{"formula": "GeO", "sg": "Cmce", "xc": "PBE+rVV10L", "computed band gap [eV]": 1.8}
{"formula": "W4Mo", "sg": "Fmmm", "case": "-1.5% biaxial strain in the (100) plane", "xc": "DFT (PBE)", "computed band gap [eV]": 0.0}
{"formula": "Bi2O3", "sg": "P-3m1", "xc": "HSE06@PBE", "computed band gap [eV]": 2.1, "measured": "Bi2O3 (α, monoclinic, P21/c): band gap = 2.8 eV"}
{"formula": "cinnabar HgTe", "sg": "P3121", "xc": "GW (G₀W₀@PBE)", "computed band gap [eV]": 0.7, "measured": "HgTe (F-43m): band gap = 0.0 eV (300 K)"}
{"formula": "HgZn3S4", "sg": "P3m1", "case": "biaxially strained by -0.75% in the (0001) plane", "xc": "HSE06@PBE", "computed band gap [eV]": 1.7}
{"formula": "cubic double perovskite Ba2YNbO6", "case": "biaxially strained by +1.5% in the (001) plane", "xc": "GW (G₀W₀@PBE)", "computed band gap [eV]": 4.4, "measured": "unstrained Ba2YNbO6 (Fm-3m): band gap = 3.8 eV (powder, diffuse reflectance)"}
{"formula": "CdSnBr4", "sg": "C2/m", "case": "fixed CdSnCl4 cell", "xc": "optB88-vdW", "computed band gap [eV]": 2.0}
{"formula": "NbMoS3Se", "sg": "P3m1", "case": "pressurized to 6 GPa", "xc": "GFN1-xTB (tight binding)", "computed band gap [eV]": 0.0}